Relaxed structures from a DFT study of Rh on Hf's site in HfO2 (Pca21)

They can include metastable forms and reference structures, such as a clean host or a free molecule. Learned potentials proposed many of the starting structures, and made any amorphous part.

A periodic cell (Hf31O64Rh, charge +2, net moment 3 μB), relaxed in DD-RSH-CAM with forces of up to 0.16 eV/Å left:
96
Lattice="10.4923 0 0 5.2462 -10.0601 0 5.2462 0 -10.1175" pbc="T T T"
Hf 15.918 -8.876 -10.092
Hf 13.313 -6.17 -10.095
Hf 15.882 -3.837 -10.116
Hf 8.085 -1.226 -10.084
Hf 18.42 -6.182 -10.03
Rh 10.97 -8.876 -9.918
O 19.947 -9.885 -8.994
O 6.764 -0.064 -8.854
O 14.624 -9.899 -8.835
O 11.864 -5.259 -8.816
O 17.125 -5.183 -8.822
O 9.237 -4.792 -8.842
O 14.51 -4.847 -8.842
O 11.99 -0.133 -8.834
O 11.225 -2.856 -8.361
O 5.986 -2.797 -8.357
O 11.15 -7.863 -8.338
O 16.477 -7.82 -8.339
O 8.623 -7.175 -8.301
O 13.785 -7.214 -8.31
O 13.841 -2.158 -8.303
O 8.596 -2.141 -8.293
Hf 18.205 -8.835 -7.566
Hf 7.67 -3.805 -7.561
Hf 12.941 -3.832 -7.555
Hf 5.071 -1.163 -7.597
Hf 10.391 -1.193 -7.56
Hf 13.095 -8.907 -7.48
Hf 15.554 -6.186 -7.541
Hf 10.246 -6.04 -7.5
O 9.091 -9.857 -6.371
O 6.481 -0.152 -6.358
O 14.377 -9.896 -6.308
O 6.425 -5.184 -6.31
O 11.677 -5.163 -6.276
O 14.295 -4.852 -6.305
O 9.044 -4.83 -6.305
O 11.72 -0.159 -6.298
O 7.145 -7.861 -5.802
O 12.394 -7.866 -5.807
O 9.766 -7.203 -5.808
O 14.998 -7.233 -5.799
O 7.128 -2.831 -5.796
O 12.383 -2.814 -5.805
O 4.522 -2.153 -5.806
O 9.779 -2.186 -5.807
Hf 10.655 -8.885 -5.059
Hf 13.284 -1.158 -5.053
Hf 15.921 -8.885 -5.023
Hf 8.027 -6.212 -5.024
Hf 13.267 -6.2 -5.023
Hf 5.394 -3.814 -5.047
Hf 10.663 -3.806 -4.979
Hf 8.044 -1.187 -5.045
O 9.269 -9.87 -3.807
O 14.52 -9.88 -3.829
O 6.642 -5.208 -3.786
O 11.924 -5.204 -3.756
O 9.283 -4.874 -3.788
O 14.533 -4.842 -3.79
O 6.636 -0.201 -3.812
O 11.904 -0.192 -3.744
O 5.986 -7.864 -3.271
O 11.196 -7.869 -3.292
O 5.96 -2.859 -3.252
O 3.337 -2.201 -3.29
O 8.604 -2.232 -3.325
O 8.567 -7.213 -3.24
O 13.865 -7.224 -3.241
O 11.219 -2.855 -3.22
Hf 5.106 -6.178 -2.619
Hf 7.691 -8.895 -2.515
Hf 12.919 -8.909 -2.548
Hf 10.323 -6.212 -2.518
Hf 12.948 -3.853 -2.494
Hf 7.704 -3.847 -2.525
Hf 5.052 -1.181 -2.531
Hf 10.262 -1.151 -2.493
O 8.861 -0.013 -1.416
O 9.002 -9.944 -1.266
O 9.067 -4.855 -1.262
O 6.343 -0.16 -1.251
O 6.436 -5.302 -1.237
O 11.676 -5.203 -1.23
O 3.837 -5.051 -1.239
O 1.06 -0.062 -1.201
O 4.495 -2.261 -0.762
O 9.753 -2.217 -0.751
O 12.47 -7.869 -0.737
O 9.771 -7.223 -0.735
O 7.139 -2.883 -0.746
O 1.907 -2.844 -0.73
O 7.218 -7.933 -0.641
O 4.663 -7.569 -0.636
Hf 5.425 -3.887 -0.001
Hf 8.029 -1.183 -0.008

A periodic cell (Hf31O64Rh, net moment 1 μB), relaxed in DD-RSH-CAM with forces of up to 0.23 eV/Å left:
96
Lattice="10.4923 0 0 5.2462 -10.0601 0 5.2462 0 -10.1175" pbc="T T T"
Hf 15.892 -8.876 -10.102
Hf 18.545 -6.263 -10.072
Hf 13.288 -6.181 -10.087
Hf 10.668 -3.854 -10.105
Hf 15.914 -3.858 -10.114
Hf 8.029 -1.184 -10.105
Rh 10.865 -8.813 -9.932
O 14.545 -9.884 -8.853
O 19.853 -9.828 -8.944
O 6.668 -0.112 -8.864
O 11.914 -5.197 -8.828
O 17.169 -5.209 -8.845
O 9.293 -4.829 -8.833
O 14.539 -4.84 -8.838
O 11.932 -0.16 -8.85
O 11.21 -7.866 -8.297
O 16.464 -7.868 -8.321
O 8.587 -7.174 -8.271
O 13.84 -7.199 -8.309
O 5.979 -2.826 -8.337
O 11.22 -2.837 -8.332
O 8.577 -2.157 -8.316
O 13.837 -2.144 -8.299
Hf 12.992 -8.871 -7.554
Hf 18.215 -8.869 -7.593
Hf 15.582 -6.202 -7.565
Hf 7.698 -3.844 -7.571
Hf 12.953 -3.83 -7.558
Hf 10.343 -1.174 -7.581
Hf 5.076 -1.148 -7.612
Hf 10.312 -6.156 -7.548
O 9.088 -9.877 -6.353
O 14.339 -9.882 -6.334
O 6.446 -5.2 -6.312
O 11.695 -5.186 -6.302
O 9.067 -4.853 -6.31
O 14.318 -4.851 -6.305
O 6.471 -0.174 -6.341
O 11.714 -0.179 -6.318
O 7.164 -7.884 -5.797
O 12.405 -7.872 -5.794
O 9.784 -7.203 -5.775
O 15.024 -7.22 -5.792
O 7.15 -2.854 -5.788
O 12.399 -2.84 -5.783
O 4.537 -2.17 -5.798
O 9.782 -2.183 -5.813
Hf 10.662 -8.888 -5.056
Hf 15.918 -8.891 -5.052
Hf 8.045 -1.184 -5.056
Hf 13.293 -1.172 -5.051
Hf 8.032 -6.217 -5.032
Hf 13.297 -6.207 -5.025
Hf 5.408 -3.845 -5.033
Hf 10.661 -3.832 -5.015
O 9.278 -9.881 -3.803
O 14.536 -9.886 -3.831
O 6.666 -5.212 -3.777
O 11.922 -5.211 -3.781
O 9.295 -4.874 -3.786
O 14.548 -4.873 -3.765
O 6.656 -0.194 -3.802
O 11.911 -0.193 -3.764
O 5.97 -7.881 -3.283
O 11.191 -7.881 -3.277
O 5.96 -2.853 -3.253
O 3.337 -2.199 -3.275
O 8.599 -2.219 -3.311
O 8.565 -7.214 -3.234
O 13.839 -7.222 -3.237
O 11.208 -2.861 -3.237
Hf 7.664 -8.884 -2.499
Hf 12.932 -8.904 -2.525
Hf 5.099 -6.252 -2.487
Hf 10.323 -6.217 -2.513
Hf 7.703 -3.854 -2.52
Hf 12.949 -3.868 -2.508
Hf 5.058 -1.181 -2.526
Hf 10.284 -1.161 -2.49
O 14.146 -10.056 -1.395
O 9.017 -9.91 -1.267
O 11.697 -5.216 -1.255
O 9.073 -4.856 -1.254
O 6.359 -0.163 -1.257
O 6.457 -5.216 -1.244
O 3.833 -4.938 -1.236
O 1.108 -0.088 -1.214
O 7.148 -7.879 -0.673
O 12.395 -7.889 -0.732
O 4.596 -7.345 -0.661
O 9.756 -7.216 -0.731
O 1.908 -2.842 -0.742
O 7.143 -2.847 -0.745
O 4.503 -2.209 -0.741
O 9.771 -2.215 -0.728
Hf 8.034 -1.172 -0.004

A periodic cell (Hf31O64Rh, charge -1), relaxed in DD-RSH-CAM with forces of up to 0.21 eV/Å left:
96
Lattice="10.4923 0 0 5.2462 -10.0601 0 5.2462 0 -10.1175" pbc="T T T"
Hf 15.892 -8.877 -10.109
Hf 18.579 -6.264 -10.09
Hf 13.285 -6.185 -10.098
Hf 15.921 -3.869 -10.114
Hf 10.659 -3.849 -10.114
Rh 10.893 -8.809 -9.877
O 14.536 -9.879 -8.865
O 19.832 -9.848 -8.918
O 11.923 -0.167 -8.862
O 11.908 -5.203 -8.835
O 17.163 -5.213 -8.847
O 9.289 -4.823 -8.836
O 14.534 -4.839 -8.84
O 6.679 -0.132 -8.848
O 16.455 -7.88 -8.313
O 8.571 -7.168 -8.267
O 13.831 -7.195 -8.309
O 5.969 -2.833 -8.332
O 11.218 -2.841 -8.332
O 8.571 -2.16 -8.322
O 13.835 -2.154 -8.292
O 11.18 -7.87 -8.158
Hf 12.968 -8.861 -7.553
Hf 18.22 -8.878 -7.609
Hf 15.584 -6.2 -7.576
Hf 7.693 -3.845 -7.582
Hf 12.95 -3.839 -7.564
Hf 10.326 -1.172 -7.6
Hf 5.08 -1.144 -7.615
Hf 10.304 -6.16 -7.544
O 9.089 -9.872 -6.348
O 14.34 -9.881 -6.342
O 6.442 -5.203 -6.314
O 11.695 -5.189 -6.304
O 9.057 -4.846 -6.304
O 14.32 -4.848 -6.309
O 6.466 -0.179 -6.329
O 11.716 -0.183 -6.344
O 7.172 -7.888 -5.799
O 15.03 -7.212 -5.796
O 7.149 -2.853 -5.792
O 12.401 -2.845 -5.781
O 4.537 -2.17 -5.791
O 9.785 -2.181 -5.821
O 12.427 -7.891 -5.744
O 9.788 -7.187 -5.739
Hf 10.665 -8.883 -5.056
Hf 15.923 -8.894 -5.069
Hf 8.045 -1.181 -5.063
Hf 13.294 -1.169 -5.059
Hf 8.03 -6.218 -5.026
Hf 13.303 -6.203 -5.022
Hf 5.412 -3.849 -5.033
Hf 10.657 -3.834 -5.019
O 9.278 -9.882 -3.806
O 14.538 -9.882 -3.84
O 6.676 -5.198 -3.784
O 11.919 -5.211 -3.787
O 9.299 -4.873 -3.784
O 14.546 -4.871 -3.769
O 6.658 -0.196 -3.799
O 11.905 -0.181 -3.812
O 5.962 -7.878 -3.288
O 11.181 -7.892 -3.258
O 5.956 -2.85 -3.252
O 3.329 -2.189 -3.271
O 8.598 -2.226 -3.328
O 8.556 -7.211 -3.216
O 13.826 -7.216 -3.236
O 11.205 -2.86 -3.243
Hf 7.643 -8.9 -2.492
Hf 12.933 -8.907 -2.522
Hf 5.08 -6.268 -2.455
Hf 10.321 -6.219 -2.516
Hf 7.705 -3.852 -2.525
Hf 12.949 -3.866 -2.51
Hf 5.061 -1.174 -2.529
Hf 10.3 -1.15 -2.487
O 8.884 -0.023 -1.416
O 9.039 -9.891 -1.273
O 11.703 -5.222 -1.266
O 9.075 -4.854 -1.259
O 1.176 -0.182 -1.279
O 6.359 -0.16 -1.262
O 6.462 -5.208 -1.25
O 3.834 -4.883 -1.243
O 7.183 -7.888 -0.665
O 12.403 -7.898 -0.722
O 4.578 -7.256 -0.677
O 9.779 -7.197 -0.717
O 1.916 -2.864 -0.73
O 7.143 -2.845 -0.745
O 4.508 -2.19 -0.74
O 9.776 -2.224 -0.726
Hf 2.764 -1.167 -0.012
Hf 8.043 -1.171 -0.003

A periodic cell (Hf31O64Rh, charge -2, net moment 1 μB), relaxed in DD-RSH-CAM with forces of up to 0.10 eV/Å left:
96
Lattice="10.4923 0 0 5.2462 -10.0601 0 5.2462 0 -10.1175" pbc="T T T"
Hf 13.266 -6.213 -10.115
Hf 18.56 -6.234 -10.099
Hf 15.919 -3.869 -10.104
Hf 10.647 -3.849 -10.113
Rh 10.784 -8.717 -9.885
O 14.519 -9.884 -8.877
O 19.731 -9.835 -8.897
O 11.883 -0.187 -8.881
O 6.647 -0.144 -8.866
O 11.887 -5.232 -8.835
O 17.138 -5.217 -8.837
O 9.264 -4.814 -8.848
O 14.517 -4.843 -8.841
O 16.442 -7.889 -8.31
O 8.562 -7.154 -8.255
O 13.811 -7.208 -8.317
O 11.209 -2.861 -8.322
O 5.953 -2.838 -8.314
O 8.569 -2.162 -8.299
O 13.831 -2.162 -8.306
O 11.194 -7.894 -7.808
Hf 12.942 -8.883 -7.556
Hf 18.209 -8.889 -7.63
Hf 15.57 -6.201 -7.581
Hf 12.95 -3.85 -7.575
Hf 7.687 -3.844 -7.585
Hf 10.317 -1.173 -7.611
Hf 5.078 -1.11 -7.646
Hf 10.298 -6.174 -7.515
O 11.728 -0.183 -6.375
O 9.105 -9.854 -6.35
O 14.356 -9.887 -6.349
O 6.438 -5.204 -6.313
O 11.709 -5.198 -6.291
O 9.06 -4.837 -6.302
O 14.321 -4.844 -6.314
O 6.486 -0.218 -6.323
O 7.183 -7.886 -5.799
O 15.046 -7.197 -5.794
O 7.168 -2.867 -5.774
O 12.411 -2.847 -5.784
O 4.548 -2.164 -5.805
O 9.801 -2.177 -5.806
O 9.797 -7.14 -5.655
O 12.512 -7.958 -5.607
Hf 10.692 -8.864 -5.081
Hf 15.93 -8.897 -5.088
Hf 8.055 -1.179 -5.062
Hf 13.311 -1.162 -5.076
Hf 8.027 -6.215 -5.015
Hf 13.313 -6.204 -5.011
Hf 5.414 -3.84 -5.041
Hf 10.666 -3.839 -5.018
O 11.905 -0.16 -3.872
O 9.291 -9.879 -3.82
O 14.543 -9.875 -3.844
O 6.679 -5.19 -3.777
O 11.925 -5.208 -3.777
O 9.3 -4.855 -3.777
O 14.555 -4.867 -3.776
O 6.662 -0.198 -3.799
O 5.957 -7.882 -3.295
O 5.958 -2.842 -3.254
O 3.338 -2.184 -3.281
O 8.602 -2.215 -3.314
O 11.175 -7.905 -3.226
O 8.555 -7.199 -3.206
O 13.828 -7.197 -3.211
O 11.21 -2.859 -3.239
Hf 7.653 -8.917 -2.504
Hf 12.946 -8.905 -2.533
Hf 5.082 -6.26 -2.457
Hf 10.316 -6.222 -2.517
Hf 12.952 -3.851 -2.5
Hf 7.707 -3.843 -2.519
Hf 5.075 -1.155 -2.539
Hf 10.329 -1.144 -2.494
O 14.187 -10.051 -1.411
O 1.385 -0.386 -1.403
O 9.111 -9.842 -1.275
O 11.7 -5.231 -1.262
O 9.068 -4.854 -1.257
O 3.836 -4.846 -1.256
O 6.408 -0.173 -1.273
O 6.454 -5.192 -1.249
O 7.157 -7.867 -0.748
O 12.41 -7.906 -0.711
O 4.526 -7.175 -0.686
O 9.787 -7.181 -0.7
O 1.943 -2.921 -0.674
O 7.148 -2.845 -0.735
O 4.518 -2.173 -0.744
O 9.792 -2.209 -0.723
Hf 10.65 -8.886 -0.009
Hf 8.046 -1.154 -0.015
Hf 2.767 -1.148 -0.029

A periodic cell (Hf31O64Rh, charge -3), relaxed in DD-RSH-CAM:
96
Lattice="10.4923 0 0 5.2462 -10.0601 0 5.2462 0 -10.1175" pbc="T T T"
Hf 13.264 -6.204 -10.109
Hf 18.554 -6.211 -10.101
Hf 10.639 -3.853 -10.108
Hf 15.908 -3.849 -10.082
Hf 8.016 -1.155 -10.081
Hf 13.298 -1.167 -10.073
O 14.525 -9.898 -8.875
O 11.841 -0.217 -8.88
O 19.642 -9.964 -8.8
O 11.887 -5.232 -8.844
O 17.134 -5.229 -8.831
O 14.518 -4.874 -8.846
O 9.263 -4.837 -8.844
O 6.728 -0.307 -8.725
O 16.441 -7.905 -8.338
O 8.559 -7.185 -8.297
O 13.816 -7.233 -8.349
O 5.939 -2.876 -8.292
O 11.204 -2.875 -8.301
O 13.844 -2.256 -8.325
O 8.608 -2.224 -8.286
O 11.207 -7.891 -7.885
Hf 18.228 -8.924 -7.658
Hf 12.877 -8.901 -7.584
Hf 15.562 -6.227 -7.598
Hf 7.684 -3.872 -7.565
Hf 12.935 -3.875 -7.571
Hf 10.308 -1.186 -7.601
Hf 5.088 -1.102 -7.638
Hf 10.285 -6.235 -7.531
O 14.335 -9.902 -6.353
O 11.73 -0.205 -6.36
O 9.098 -9.852 -6.308
O 6.408 -5.212 -6.302
O 11.686 -5.218 -6.288
O 9.027 -4.861 -6.28
O 14.309 -4.854 -6.318
O 6.451 -0.197 -6.265
O 7.182 -7.887 -5.897
O 15.008 -7.218 -5.843
O 12.407 -2.859 -5.771
O 7.16 -2.843 -5.781
O 4.527 -2.164 -5.783
O 9.79 -2.18 -5.776
O 9.772 -7.159 -5.672
O 12.48 -7.944 -5.606
Hf 10.673 -8.862 -5.055
Hf 15.94 -8.877 -5.122
Hf 8.041 -1.156 -5.059
Hf 13.305 -1.166 -5.064
Hf 7.977 -6.259 -4.99
Hf 13.3 -6.206 -5.029
Hf 10.652 -3.853 -5.023
Hf 5.418 -3.829 -5.038
O 9.288 -9.887 -3.803
O 14.541 -9.838 -3.836
O 11.931 -5.198 -3.769
O 6.721 -5.095 -3.791
O 14.563 -4.863 -3.787
O 9.312 -4.844 -3.759
O 6.668 -0.178 -3.774
O 11.883 -0.128 -3.837
O 6.107 -7.66 -3.571
O 3.325 -2.172 -3.258
O 8.594 -2.164 -3.283
O 11.193 -7.888 -3.211
O 8.608 -7.211 -3.225
O 13.847 -7.196 -3.24
O 5.953 -2.809 -3.246
O 11.205 -2.833 -3.242
Hf 7.644 -8.879 -2.509
Hf 12.948 -8.878 -2.532
Hf 5.089 -6.251 -2.49
Hf 10.322 -6.203 -2.505
Hf 7.713 -3.812 -2.502
Hf 12.943 -3.833 -2.491
Hf 5.068 -1.145 -2.511
Hf 10.322 -1.118 -2.505
O 14.215 -9.973 -1.326
O 9.092 -9.829 -1.271
O 6.448 -5.179 -1.267
O 11.696 -5.214 -1.251
O 3.834 -4.789 -1.262
O 9.065 -4.846 -1.25
O 1.371 -0.407 -1.31
O 6.427 -0.166 -1.27
Rh 5.43 -8.832 -0.931
O 7.173 -7.818 -0.818
O 12.408 -7.891 -0.72
O 9.789 -7.178 -0.706
O 4.493 -7.079 -0.744
O 1.935 -2.917 -0.657
O 7.14 -2.849 -0.712
O 4.531 -2.156 -0.719
O 9.78 -2.2 -0.74
Hf 10.642 -8.888 -0.011

A periodic cell (Hf31O64Rh, charge -4, net moment 1 μB), relaxed in DD-RSH-CAM with forces of up to 0.11 eV/Å left:
96
Lattice="10.4923 0 0 5.2462 -10.0601 0 5.2462 0 -10.1175" pbc="T T T"
Hf 15.848 -8.901 -10.109
Hf 15.915 -3.908 -10.113
Hf 13.269 -1.172 -10.099
Hf 18.705 -6.325 -10.043
Rh 10.464 -7.824 -9.77
O 14.478 -9.904 -8.864
O 17.155 -5.271 -8.896
O 11.928 -5.153 -8.864
O 14.534 -4.886 -8.874
O 11.807 -0.241 -8.867
O 19.598 -9.937 -8.797
O 9.241 -4.789 -8.838
O 6.689 -0.307 -8.754
O 13.772 -7.241 -8.354
O 16.39 -7.956 -8.274
O 5.941 -2.897 -8.304
O 11.204 -2.858 -8.321
O 8.587 -2.209 -8.3
O 13.853 -2.239 -8.336
O 8.462 -7.154 -8.108
O 11.175 -7.971 -7.852
Hf 5.076 -1.106 -7.651
Hf 18.173 -8.962 -7.603
Hf 12.906 -8.948 -7.58
Hf 10.302 -6.21 -7.579
Hf 15.576 -6.228 -7.634
Hf 7.68 -3.877 -7.611
Hf 12.958 -3.85 -7.593
Hf 10.285 -1.203 -7.605
O 6.442 -5.223 -6.359
O 14.344 -4.84 -6.366
O 11.71 -0.212 -6.357
O 9.098 -9.866 -6.295
O 14.326 -9.905 -6.328
O 11.702 -5.205 -6.345
O 9.068 -4.849 -6.314
O 6.455 -0.23 -6.259
O 15.046 -7.206 -5.868
O 7.177 -7.921 -5.784
O 7.178 -2.864 -5.785
O 12.418 -2.86 -5.781
O 4.538 -2.182 -5.813
O 9.802 -2.184 -5.786
O 12.473 -7.943 -5.698
O 9.832 -7.158 -5.662
Hf 15.912 -8.896 -5.091
Hf 8.054 -6.253 -5.061
Hf 13.283 -6.2 -5.132
Hf 5.436 -3.836 -5.093
Hf 10.723 -8.875 -5.021
Hf 10.664 -3.856 -5.041
Hf 8.045 -1.167 -5.01
Hf 13.318 -1.18 -5.042
O 11.926 -0.154 -3.864
O 9.335 -9.911 -3.79
O 14.601 -9.892 -3.809
O 6.696 -5.181 -3.842
O 11.933 -5.203 -3.832
O 9.302 -4.863 -3.791
O 14.546 -4.833 -3.828
O 6.732 -0.15 -3.741
O 13.825 -7.209 -3.49
O 5.983 -7.841 -3.378
O 8.591 -7.235 -3.274
O 11.216 -2.862 -3.251
O 5.961 -2.828 -3.292
O 3.337 -2.189 -3.256
O 8.607 -2.241 -3.308
O 11.234 -7.884 -3.178
Hf 5.041 -6.225 -2.604
Hf 7.639 -8.906 -2.498
Hf 10.303 -6.225 -2.523
Hf 7.696 -3.861 -2.539
Hf 12.936 -3.868 -2.508
Hf 5.107 -1.151 -2.507
Hf 10.333 -1.157 -2.457
Hf 13.065 -8.755 -2.391
O 1.368 -0.373 -1.382
O 8.909 -0.07 -1.392
O 9.087 -9.848 -1.261
O 14.616 -7.464 -1.308
O 6.4 -5.195 -1.317
O 11.662 -5.201 -1.33
O 3.852 -4.887 -1.259
O 9.023 -4.877 -1.28
O 6.394 -0.152 -1.237
O 7.164 -7.792 -0.889
O 7.122 -2.855 -0.761
O 9.775 -7.187 -0.714
O 1.942 -2.931 -0.681
O 9.785 -2.253 -0.719
O 4.518 -2.182 -0.738
O 12.339 -7.907 -0.588
Hf 7.968 -6.237 -0.015
Hf 5.393 -3.869 -0.01
Hf 2.719 -1.148 -0.015

A periodic cell (Hf31O64Rh, charge -5), relaxed in DD-RSH-CAM with forces of up to 0.14 eV/Å left:
96
Lattice="10.4923 0 0 5.2462 -10.0601 0 5.2462 0 -10.1175" pbc="T T T"
Hf 15.883 -3.887 -10.086
Hf 10.613 -3.784 -10.077
Hf 13.304 -1.128 -10.1
Hf 13.162 -6.321 -9.94
Rh 11.347 -7.956 -9.601
O 14.486 -9.898 -8.896
O 9.287 -4.865 -8.856
O 11.828 -0.195 -8.897
O 19.627 -9.951 -8.809
O 17.145 -5.233 -8.838
O 11.932 -5.07 -8.806
O 14.537 -4.878 -8.821
O 6.694 -0.452 -8.712
O 16.429 -7.914 -8.307
O 8.543 -7.169 -8.267
O 5.924 -2.93 -8.258
O 11.231 -2.815 -8.276
O 8.632 -2.252 -8.343
O 13.86 -2.238 -8.324
O 13.844 -7.15 -8.103
Hf 18.232 -8.928 -7.651
Hf 12.85 -8.904 -7.627
O 10.954 -8.193 -7.615
Hf 10.361 -6.269 -7.588
Hf 15.603 -6.209 -7.563
Hf 7.701 -3.865 -7.589
Hf 10.291 -1.17 -7.619
Hf 5.086 -1.122 -7.632
Hf 12.985 -3.847 -7.546
O 14.356 -9.903 -6.373
O 11.752 -0.226 -6.396
O 9.103 -9.878 -6.311
O 6.481 -5.225 -6.291
O 11.735 -5.248 -6.301
O 9.101 -4.841 -6.328
O 14.37 -4.83 -6.288
O 6.491 -0.258 -6.243
O 7.209 -7.907 -5.837
O 15.093 -7.185 -5.768
O 7.195 -2.877 -5.776
O 4.547 -2.197 -5.776
O 9.809 -2.187 -5.79
O 9.816 -7.116 -5.671
O 12.425 -2.877 -5.744
O 12.516 -7.944 -5.618
Hf 15.926 -8.921 -5.15
Hf 10.709 -8.847 -5.111
Hf 13.325 -1.178 -5.067
Hf 8.056 -6.222 -5.048
Hf 13.352 -6.215 -5.016
Hf 5.442 -3.864 -5.015
Hf 10.676 -3.875 -5.037
Hf 8.06 -1.171 -5.047
O 14.571 -9.894 -3.855
O 11.909 -0.181 -3.891
O 9.319 -9.898 -3.834
O 6.751 -5.17 -3.767
O 11.951 -5.2 -3.779
O 9.329 -4.871 -3.782
O 14.6 -4.878 -3.751
O 6.696 -0.16 -3.766
O 5.945 -7.891 -3.463
O 8.613 -7.248 -3.317
O 13.845 -7.211 -3.268
O 5.959 -2.8 -3.272
O 3.327 -2.18 -3.256
O 8.59 -2.218 -3.292
O 11.179 -7.88 -3.221
O 11.194 -2.859 -3.237
Hf 7.62 -8.893 -2.569
Hf 12.953 -8.854 -2.504
Hf 10.266 -6.227 -2.484
Hf 12.952 -3.857 -2.496
Hf 7.697 -3.839 -2.461
Hf 5.077 -1.137 -2.534
Hf 10.324 -1.141 -2.477
Hf 5.171 -6.347 -2.388
O 1.348 -0.303 -1.394
O 8.907 -0.008 -1.421
O 9.059 -9.79 -1.295
O 6.972 -7.472 -1.279
O 11.673 -5.234 -1.256
O 9.053 -4.839 -1.256
O 6.375 -0.142 -1.271
O 6.341 -5.034 -1.246
O 3.789 -4.785 -1.225
O 4.327 -7.229 -0.858
O 12.324 -7.881 -0.713
O 9.693 -7.208 -0.669
O 1.9 -2.893 -0.682
O 7.123 -2.778 -0.727
O 9.789 -2.208 -0.712
O 4.502 -2.117 -0.745
Hf 10.612 -8.892 -0.01
Hf 13.327 -6.228 -0.001
Hf 2.704 -1.108 -0.036

A periodic cell (Hf31O64Rh, charge +4, net moment 3 μB), relaxed in DD-RSH-CAM with forces of up to 0.26 eV/Å left:
96
Lattice="10.4923 0 0 5.2462 -10.0601 0 5.2462 0 -10.1175" pbc="T T T"
Hf 15.962 -8.879 -10.091
Hf 13.327 -6.117 -10.059
Hf 10.643 -3.927 -10.1
Hf 8.16 -1.244 -10.095
Hf 18.319 -6.164 -10.022
Hf 13.186 -1.353 -9.962
Rh 11.12 -9.069 -9.795
O 14.935 0.001 -9.131
O 14.702 -9.906 -8.797
O 11.862 -5.218 -8.818
O 17.092 -5.128 -8.833
O 9.24 -4.855 -8.842
O 14.499 -4.806 -8.849
O 12.094 -0.034 -8.818
O 6.926 -0.176 -8.737
O 8.645 -7.266 -8.458
O 16.504 -7.742 -8.397
O 5.998 -2.803 -8.363
O 11.292 -2.757 -8.442
O 13.833 -7.17 -8.308
O 8.655 -2.206 -8.326
O 13.866 -2.186 -8.271
O 11.235 -7.937 -8.241
Hf 10.281 -6.195 -7.574
Hf 7.708 -3.826 -7.555
Hf 18.138 -8.741 -7.464
Hf 15.544 -6.157 -7.549
Hf 12.916 -3.861 -7.548
Hf 5.16 -1.209 -7.517
Hf 10.366 -1.204 -7.502
Hf 13.082 -8.821 -7.429
O 9.065 -9.883 -6.448
O 6.446 -5.184 -6.308
O 11.677 -5.21 -6.309
O 9.073 -4.857 -6.314
O 14.307 -4.825 -6.307
O 6.464 -0.154 -6.31
O 11.671 -0.124 -6.272
O 14.33 -9.902 -6.209
O 9.66 -7.256 -5.881
O 14.962 -7.242 -5.827
O 7.107 -2.807 -5.827
O 12.337 -2.815 -5.837
O 4.508 -2.152 -5.773
O 9.745 -2.209 -5.781
O 12.36 -7.862 -5.738
O 17.548 -7.832 -5.742
Hf 10.593 -8.895 -5.123
Hf 5.4 -3.82 -5.057
Hf 13.261 -1.17 -5.079
Hf 15.846 -8.876 -4.962
Hf 8.023 -6.187 -5.025
Hf 13.254 -6.174 -5.044
Hf 10.642 -3.877 -5.038
Hf 8.015 -1.201 -5
O 9.225 -9.859 -3.835
O 6.619 -5.204 -3.791
O 11.91 -5.2 -3.761
O 9.264 -4.872 -3.781
O 14.518 -4.808 -3.794
O 6.57 -0.184 -3.821
O 11.889 -0.196 -3.756
O 14.481 -9.911 -3.646
O 11.121 -7.828 -3.358
O 13.869 -7.209 -3.307
O 11.238 -2.867 -3.27
O 5.983 -2.845 -3.269
O 3.332 -2.179 -3.284
O 8.614 -2.226 -3.271
O 5.972 -7.886 -3.194
O 8.533 -7.203 -3.227
Hf 12.756 -8.782 -2.663
Hf 5.101 -6.149 -2.655
Hf 10.386 -1.25 -2.553
Hf 5.067 -1.183 -2.558
Hf 7.719 -8.924 -2.547
Hf 10.285 -6.192 -2.479
Hf 7.697 -3.854 -2.533
Hf 12.961 -3.866 -2.5
O 9.113 -9.906 -1.258
O 14.41 -9.088 -1.302
O 6.577 -0.189 -1.262
O 6.42 -5.359 -1.229
O 3.812 -5.143 -1.242
O 11.625 -5.133 -1.232
O 9.065 -4.807 -1.248
O 1.18 -0.171 -1.19
O 12.298 -7.748 -0.88
O 15.019 -8.107 -0.778
O 1.894 -2.821 -0.751
O 4.53 -2.289 -0.813
O 9.683 -2.042 -0.781
O 9.677 -7.242 -0.729
O 7.146 -2.959 -0.72
O 7.152 -7.983 -0.536
Hf 10.628 -3.76 0.001
